First-principles data

Calculations on L12 GaFe₃ (Pm3̄m) ((001) in-plane biaxial strain of +1%) with PBEsol (remark: without LO-TO splitting) yield an ω_max(Γ) of 303 cm⁻¹.

With HSE06, we obtain for ordered CdPbS₀.₅Te₁.₅ (P3m1) (at the lattice parameters of Cd₂Hg₂STe₃) a theoretical bandgap energy of 1.03 eV.

Calculations on InCuSe₂ (Pm) (under an applied pressure of 0.5 GPa) with LDA yield a lowest zone-center optical phonon frequency (negative if imaginary) of 35.63 cm⁻¹.

Calculations on AlFeCo₂ (Fm3̄m) (uniaxially strained by -3.6% along [001]) with PBEsol yield a lowest zone-center optical phonon frequency (negative if imaginary) of 248.7 cm⁻¹.

With TM, we obtain for Au₂CaSi₂ (I4/mmm) a density of states N(E) averaged over approximately E_F ± 0.2 eV of 0.263 states/eV per atom.

With LDA, we obtain for GaBP₂ (Cm) a hole effective mass (harmonic mean over directions) of 0.339 mₑ, a Hill shear modulus of 81.76 GPa, a Young's modulus (Voigt–Reuss–Hill average) of 200.3 GPa, a maximum zone-centre vibrational frequency of the computational cell of 720.4 cm⁻¹, a mixing energy relative to BP and GaP in the P63mc structure of 233.6 meV per atom and a Poisson's ratio (Voigt–Reuss–Hill average) of 0.225.

Calculations on ZnAu₃Sc₂ (P3̄m1) with PET-OMat-S (machine-learned potential) yield an average volume per atom of 18.6 Å3/atom.

Calculations on Sn3Mg3S5Te (P3m1) with PBEsol yield a ΔH_f of -0.77 eV per atom.

Calculations on MoIrRuNb (Pmmm) (at the lattice parameters of NbRuIrCo) with HSE06 yield a density of states N(E) averaged over approximately E_F ± 0.2 eV of 0.744 states/eV per atom and a Fermi-surface average of v_F of 6.585 10⁵ m/s.

Calculations on ordered Hf₀.₅Zr₀.₅Se₁.₅Te₀.₅ (P3m1) with rVV10 yield a lowest zone-center optical phonon frequency (negative if imaginary) of 22.20 cm⁻¹.

With PBEsol, we obtain for Ni2ZnSb (Fm-3m) a B_0 of 150 GPa.

Calculations on MgGeAs₂O₈ (C2/m) (at the lattice parameters of MgGeP₂O₈) with LDA yield a theoretical E_g^dir of 2.470 eV.

Calculations on AgNa₂Cl₃ (Immm) ((001) in-plane biaxial strain of -1%) with HSE06 yield a lowest zone-center optical phonon frequency (negative if imaginary) of 56.52 cm⁻¹.

With LDA, we obtain for IrZr₂ (I4/mcm) an average volume per atom of 19.3 Å3/atom.

With rev-vdW-DF2, we obtain for Ti2Co (I4/mmm) (at 8 GPa) an average volume per atom of 13.3 Å3/atom. Experiment gives Ti2Co (Fd-3m) at ambient pressure a volume of 12.70 Å³/atom (diffraction).

Calculations on Pb₂BO₃Br (P321) with PET-OMAD-S (machine-learned potential) yield an elastic constant C44 of 12.41 GPa, a Poisson's ratio (Voigt–Reuss–Hill average) of 0.302, a polycrystalline P-wave velocity of 2.779 km/s, a v_t (polycrystal) of 1.479 km/s and a θ_D from the mean sound velocity of 180.1 K.

With HSE12s, we obtain for ordered Zr₀.₂₅Ti₀.₇₅S₂ (R3̄m) a theoretical bandgap energy of 0.85 eV.

Calculations on H (P63/mmc) with rVV10 (remark: doubtful: two programs disagree under rVV10) yield a lowest zone-center optical phonon frequency (negative if imaginary) of -126.8 cm⁻¹.

Calculations on GaB₄As₃PSb (P1) (uniaxially strained by -0.8% along [100]) with B1WC yield a theoretical bandgap energy of 1.66 eV.

With r²SCAN+rVV10, we obtain for tetragonal scheelite BiVO4 (I41/a) a theoretical E_g^dir of 2.445 eV.

Calculations on ZrS₂Br₂ (C2/m) with rVV10 yield an average volume per atom of 26.6 Å3/atom.

With r²SCAN, we obtain for TiCoGe (P-62m) (remark: doubtful: the cells may be in different spin or electronic states, so their differences needn't come from the stated change) a total magnetic moment per atom of 0.18 Bohr magnetons per atom.

With MACE-MPA-0 (machine-learned potential), we obtain for Cd3ZnHgSe4Te (Cm) a ΔH_f of -0.53 eV per atom.

Calculations on AuIr₅ (P4/mmm) with PET-OMat-S (machine-learned potential) (remark: without LO-TO splitting) yield an ω_max(Γ) of 190 cm⁻¹.